We ran GW (G0W0@r²SCAN) on YAuCl6 (#5) and found that its calculated band gap is 3.4 eV. When olivine LiMgAsO4 is calculated with hybrid DFT (HSE06), the calculated band gap is 5.8 eV. When Th2N2ClF (#160) is calculated with hybrid DFT (HSE06), the calculated band gap is 3.1 eV. When CsBSe2 (#64) is calculated with r²SCAN+rVV10, the calculated band gap is 2.4 eV. We ran hybrid DFT (HSE06) on TaTe4I (#2) and found that its calculated band gap is 0.7 eV. When delafossite copper tantalum nitride is calculated with DFT (r2SCAN), the calculated band gap is 0.8 eV. Measurements on it find a band gap of 1.5 eV (delafossite, powder, diffuse reflectance). We ran PBE0 on Ca(OH)F (#198) and found that its calculated band gap is 8.1 eV. When Li2AlTeI3 (#8) is calculated with hybrid DFT (HSE06), the calculated band gap is 3.3 eV. We ran G0W0 with spin-orbit coupling on LiBiS2 (#62) and found that its calculated band gap is 2.2 eV. When Rb7NaZn2O6 (#2) is calculated with hybrid DFT (HSE06), the calculated band gap is 3.2 eV. When zinc-blende cobaltous oxide is calculated with hybrid DFT (HSE06), the calculated band gap is 2.4 eV. We ran hybrid DFT (HSE06) on magnesium wolframate (#60) and found that its calculated band gap is 4.2 eV. In experiments on MgWO4 (P2/c), the band gap is 4.95 eV (77 K, excitation threshold of thermally stimulated luminescence). When Sr3SnSeS3 (#8) is calculated with hybrid DFT (HSE06), the calculated band gap is 1.8 eV. When RbCuTe (#62) is calculated with r²SCAN+rVV10, the calculated band gap is 0.7 eV. When Sr2ScVO6 (C2/m) is calculated with hybrid DFT (HSE06), the calculated band gap is 2.8 eV. We ran hybrid DFT (HSE06) on BaLa2S4 (I-42d) and found that its calculated band gap is 3.0 eV. When rock-salt AgCl (Fm-3m) is calculated with hybrid DFT (HSE06), the calculated band gap is 2.4 eV. Experimentally, it has a band gap of 3.25 eV. When half-Heusler CaAuBi is calculated with hybrid DFT (HSE06), the calculated band gap is 0.0 eV. We ran hybrid DFT (HSE06) on K2TaSbO6 (#146) and found that its calculated band gap is 4.4 eV. We ran DFT (r2SCAN) on RbSbCl2F4 (#12) and found that its calculated band gap is 4.1 eV. We ran G0W0 with spin-orbit coupling on TeSO5 (#9) and found that its calculated band gap is 5.9 eV. We ran r²SCAN+rVV10 on HgZnSe2 (P-4m2) and found that its calculated band gap is 0.4 eV. We ran hybrid DFT (HSE06) on hafnyl fluoride (#123) and found that its calculated band gap is 5.6 eV. We ran hybrid DFT (HSE06) on Pb2Si2PoO8 (#166) and found that its calculated band gap is 3.3 eV.